Calculated properties

ordered Ge0.75Si0.25 (space group C2/m), (001) plane strained biaxially by -3%, remaining dimensions unchanged | GGA-PBEsol (remark: without LO-TO splitting) | ω_max(Γ): 499 cm⁻¹
YLuCl6, atomically thin sheet, +0.75% equibiaxial in-plane strain | PET-OMat-S (machine-learned potential) | strain energy E_s: 0.479 meV/atom | avg. in-plane σ_2D (tension > 0): 0.199 N/m
Pt5ZnSi (space group P4/mmm) | MACE-MPA-0 (machine-learned potential) | E_form: -0.5 eV/atom
vanadium monotelluride (space group Cmcm) | LDA | magnetization M: 0.0 μB/atom
ordered Sn0.25Ge0.5Si0.25O2 (space group Cmmm), -0.5% axial strain in the [100] direction | GGA-PBEsol | strain energy E_s: 0.383 meV/atom | longitudinal stress in uniaxial tension (+) or compression (−): -2.059 GPa
CoWP (space group Pnma) | GGA-PBEsol | N(E) within ~0.4 eV of E_F: 0.641 states/eV per atom
anatase-type zirconia | LDA | atomic volume: 14 A^3/atom [observed: ZrO2 (P21/c): volume = 11.72 Å³/atom (diffraction)]
Co3NiSi8 (space group I4/mmm), +1% biaxial strain in the (001) plane | PET-OMat-S (machine-learned potential) | strain energy E_s: 1.527 meV/atom | average in-plane stress (tensile positive): 1.873 GPa
VHf (space group Pm-3m) | GGA-PBEsol (remark: not the ground state) | magnetization M: 1.0 μB/atom
YZnPO (space group R-3m), -0.8% biaxial strain in the (10-10) plane | GGA-PBEsol | strain along the (10-10) plane normal: 0.547 %
ordered GaAs0.25Sb0.75 (space group Amm2) | PBE+D3(BJ) | E_form: -0.1 eV/atom
germanium carbide (space group P3m1), -4.5% (0001) biaxial strain | GGA-PBEsol | static dielectric constant κ: 11
Li5TiNAs2 (space group P4/mmm) | MACE-MPA-0 (machine-learned potential) | elastic constant C44: 47.19 GPa
W2MoS4Se2, sheet, -3% biaxial strain in its plane | GGA-PBEsol (remark: doubtful) | conduction band minimum below the vacuum level: 4.1 eV
AlZn (space group P-6m2) | GGA-PBE (remark: without LO-TO splitting) | ω_max(Γ): 212 cm⁻¹
Mo6AgPt (space group Pm-3) | EAM (force field) (remark: without LO-TO splitting) | ω_max(Γ): 332 cm⁻¹